{"formula": "MgZnSi2N4", "sg": "Pc", "case": "at 5 GPa", "xc": "LDA", "computed smallest direct gap [eV]": 4.470}
{"formula": "Ge2SSe", "case": "sheet, +1% biaxial strain in its plane", "xc": "GGA-PBEsol", "computed smallest direct gap [eV]": 1.146}
{"formula": "cesium thallium trichloride (CsTlCl3)", "sg": "Fm-3m", "case": "+2% axial strain in the [111] direction", "xc": "PBE+D3(BJ)", "computed smallest direct gap [eV]": 1.583}
{"formula": "ditantalum pentoxide (Ta2O5)", "sg": "Cmmm", "case": "+1.6% [100] uniaxial strain, lateral dimensions fixed", "xc": "GGA-PBEsol", "computed smallest direct gap [eV]": 2.686, "experiment": "unstrained Ta2O5 (Amm2): band gap = 4.0 eV (powder, diffuse reflectance)"}
{"formula": "cubic perovskite caesium magnesium fluoride", "xc": "GGA-PBEsol", "computed smallest direct gap [eV]": 6.871}
{"formula": "Mo4S4SeTe3", "sg": "Pm", "case": "(001) biaxial strain, ε∥ = +1%, ε⊥ = 0", "xc": "PBE+D3(BJ)", "computed smallest direct gap [eV]": 1.047}
{"formula": "BiSb5Te9", "case": "atomically thin sheet", "xc": "MS2", "computed smallest direct gap [eV]": 0.955}
{"formula": "zirconium disulphide (ZrS2)", "sg": "P42/nmc", "xc": "GFN1-xTB (tight binding)", "computed smallest direct gap [eV]": 0.728}
{"formula": "CsLiPb2Br6", "sg": "P4/mmm", "xc": "PBE+D3", "computed smallest direct gap [eV]": 1.444}
{"formula": "Mo2Te3S", "case": "sheet, +2.4% biaxial strain in its plane", "xc": "HSE06@PBE", "computed smallest direct gap [eV]": 1.301}
{"formula": "Ba3SnTi2O9", "sg": "P4/mmm", "xc": "GGA-PBE", "computed smallest direct gap [eV]": 1.983}
{"formula": "WMoSeTe3", "sg": "P3m1", "case": "-1% isotropic strain within the (0001) plane", "xc": "HSE06@PBE", "computed smallest direct gap [eV]": 1.380}
{"formula": "Sn2Zr2SSe7", "sg": "P3m1", "xc": "HSEsol", "computed smallest direct gap [eV]": 1.435}
{"formula": "NaMgAs", "sg": "P4/nmm", "case": "-2.25% isotropic strain within the (001) plane", "xc": "PBE0", "computed smallest direct gap [eV]": 2.516}
{"formula": "chalcopyrite CuGaSe2", "sg": "I-42d", "case": "-0.5% uniaxial strain along [110]", "xc": "HSEsol", "computed smallest direct gap [eV]": 1.277, "experiment": "unstrained CuGaSe2 (chalcopyrite, I-42d): band gap = 1.7 eV (298 K)"}
{"formula": "Pb2TiSnO6", "sg": "Pmm2", "xc": "HSE06", "computed smallest direct gap [eV]": 3.079}
{"formula": "ZrSSe", "sg": "P3m1", "xc": "HSEsol", "computed smallest direct gap [eV]": 1.954}
{"formula": "zinc-blende cadmium(II) selenide", "case": "+2% isotropic strain within the (001) plane", "xc": "PBEsol0", "computed smallest direct gap [eV]": 1.718, "experiment": "unstrained CdSe (zincblende, F-43m): band gap = 1.7 eV (300 K)"}
{"formula": "Mo2S3Se", "sg": "Pm", "xc": "LDA", "computed smallest direct gap [eV]": 1.434}
{"formula": "ordered Sn0.5Si0.5C", "sg": "P-4m2", "case": "in the unit cell of GeSiC2", "xc": "B3LYP", "computed smallest direct gap [eV]": 3.841}
{"formula": "ordered MoSe0.25Te1.75", "sg": "P3m1", "case": "-1% axial strain in the [1-100] direction", "xc": "GGA-PBEsol", "computed smallest direct gap [eV]": 0.651}
{"formula": "GaInO3", "sg": "R32", "xc": "GGA-PBEsol", "computed smallest direct gap [eV]": 1.776, "experiment": "GaInO3 (β-Ga2O3 type, C2/m): band gap = 3.3 eV (approximate)"}
{"formula": "NaYbS2", "sg": "R-3m", "xc": "HSEsol", "remark": "4f levels left out", "computed smallest direct gap [eV]": 4.241}
{"formula": "LaYTaNbO8", "sg": "P2", "xc": "HSE06@PBE", "computed smallest direct gap [eV]": 5.719}
{"formula": "lead zirconate titanate 50/50 (Pb2ZrTiO6)", "sg": "Amm2", "xc": "r²SCAN", "computed smallest direct gap [eV]": 2.715}
{"formula": "CaSrTiZrO6", "sg": "F-43m", "xc": "r²SCAN", "computed smallest direct gap [eV]": 2.945}
{"formula": "Al5BN6", "sg": "R3", "case": "+1% biaxial strain in the (0001) plane, other dimensions held", "xc": "GGA-PBEsol", "computed smallest direct gap [eV]": 4.116}
{"formula": "lanthanum oxide iodide (LaOI)", "sg": "P4/nmm", "xc": "GW (G0W0@PBE)", "computed smallest direct gap [eV]": 5.445, "experiment": "band gap = 4.82 eV (powder, diffuse reflectance)"}
{"formula": "Al4PAs3", "sg": "Pmm2", "case": "-1.6% biaxial strain in the (001) plane", "xc": "PBEsol+D3(BJ)", "computed smallest direct gap [eV]": 1.264}
{"formula": "BaSr2Sn3O6", "sg": "C2", "case": "-2.4% isotropic strain within the (001) plane", "xc": "SCAN", "computed smallest direct gap [eV]": 0.396}
{"formula": "N-phase sodium metaniobate", "case": "-0.75% axial strain in the [0001] direction", "xc": "GLLB-SC", "computed smallest direct gap [eV]": 5.100, "experiment": "unstrained NaNbO3 (Pbcm): smallest direct gap = 4.45 eV (295 K, spectroscopic ellipsometry)"}
{"formula": "AlSb", "sg": "F-43m", "case": "+2% biaxial strain in the (111) plane", "xc": "GW (G0W0@PBE)", "computed smallest direct gap [eV]": 1.784, "experiment": "unstrained AlSb (zincblende, F-43m): smallest direct gap = 2.22 eV"}